First-principles data

| Compound | Space group | Theory | Atomic volume [Å3/atom] | lab value |
|---|---|---|---|---|
| triclinic LaCo4Sn3Sb9 | P1, No. 1 | r2SCAN+rVV10 | 22 | - |
| monoclinic CsSi8H | P2_1/m, No. 11 | HSEsol | 21 | - |
| tetragonal Ge2Si | P4_2/ncm, No. 138 | r2SCAN | 23 | - |
| orthorhombic GeOS | I2_12_12_1, No. 24 | r2SCAN | 20 | - |
| tetragonal NiPb2 | P4_2/mnm, No. 136 | PBEsol | 24 | - |
| tetragonal SrRh2Bi2 | P4/nmm, No. 129 | r2SCAN | 24 | - |
| Gd2Te2O7 | Fd-3m | r2SCAN | 14 | - |
| MgZnS2 | I-42d | r2SCAN | 21 | - |
| monoclinic NaAgIn2Se4 | P2/m, No. 10 | r2SCAN+rVV10 | 23 | - |
| CaCN2 | R-3m | r2SCANh | 14 | volume = 14.54 Å³/atom (diffraction) |
| orthorhombic Fe2CoAs2P4 | Pbca, No. 61 | r2SCAN | 13 | - |
| monoclinic ThRu4Sb2As10 | C2/m, No. 12 | r2SCAN | 19 | - |